Simulation summary

When Sn4C2PSe (Amm2) is calculated with GGA-PBEsol, the DOS within ~0.4 eV of EF is 0.220 states/eV per atom.
In the lab, AgAlS2 (I-42d) shows a band gap of 3.19 eV (the energy of the direct band-edge exciton, at 300 K, by thermoreflectance spectroscopy, on a single crystal). When Sc replacing Al in chalcopyrite AgAlS2 (doped with 6.25% scandium) is calculated with mBEEF, the computed width of the largest electronic gap close to EF is 2.710 eV and the computed HOMO-LUMO energy gap ΔEHL is 2.710 eV.
We ran GAM on NbMo5Pt2 (P-4m2) and found that its DOS within ~0.4 eV of EF is 1.095 states/eV per atom.
When CaMgGe (Pnma) is calculated with r²SCAN, the V/N is 23 A^3/atom.
When undoped ZnSnO3 (R3c) is measured, the band gap is 3.4 eV. We ran HSE06 on Te substituting for Sn in LiNbO3-type ZnSnO3 (R3c) (1 in 8) and found that its computed width of the largest electronic gap close to EF is 2.085 eV and its computed HOMO-LUMO energy gap ΔEHL is 2.085 eV.
We ran LDA on VSeSH (Pm) (remark: doubtful: it includes the strain energy of another functional's geometry) and found that its excess enthalpy over a mechanical mixture of R3m VSe2H and R3m VS2H is -1.534 meV per atom.
We ran r²SCAN on a neutral Mo monovacancy (site 3 of 3) in NbWMo6 (P4/mmm) (vs. pure elements, 32 atoms/cell) and found that its ΔEf is 3.5 eV.
When TiAl2Cu2 (R-3m) is calculated with MACE-MPA-0 (machine-learned potential), the Voigt–Reuss–Hill shear modulus is 23.45 GPa, the modulus of elasticity (Hill average) is 65.51 GPa, the Γ-point frequency of the computational cell's topmost phonon branch is 274.0 cm-1, the Poisson's ratio from the Hill-averaged bulk and shear moduli is 0.397, the vL (polycrystal) is 5.067 km/s and the shear sound speed (polycrystalline) is 2.098 km/s.
When a neutral Sn monovacancy (site 3 of 3) in Sr2Pd3InSn4 (P-4m2) (vs. pure elements, 30 atoms/cell) is calculated with r²SCAN+D3(BJ), the ΔEf is 1.3 eV.
We ran LDA on the La3AgAl3Ge2(10-10) surface (P-62m) (film thickness 6.3 Å) (remark: doubtful: it includes the strain energy of another functional's geometry) and found that its surface energy per unit area is 1.1 J m⁻².
We ran r²SCAN-L on Pt replacing vanadium in scheelite LuVO4 (on 1 of 4 sublattice sites) and found that its net spin magnetization integrated over the cell is 1 Bohr magnetons and its largest on-site spin moment is 0.343 Bohr magnetons.
We ran LDA on the TiVMoCo(110) surface (P4mm) (film thickness 4.3 Å) and found that its DOS within ~0.2 eV of EF is 1.218 states/eV per atom.
We ran r²SCAN on the (001) surface of La2NTe (P4/nmm) (9.3 Å film) and found that its mean NN distance is 2.557 angstrom, its slab thickness between the outermost nuclei is 6.121 angstrom and its separation of the closest pair of atoms is 2.164 angstrom.
We ran r²SCAN+SOC on Hf4Rh3Zn (I4/mmm) and found that its DOS within ~0.2 eV of EF is 0.558 states/eV per atom.
When HfAuN (R-3m) is calculated with SevenNet-l3i5 (machine-learned potential), the B0 is 139 GPa.
When La2PtN2 (Fmmm) is calculated with GGA-PBEsol, the Debye temperature from elastic constants is 317.8 K.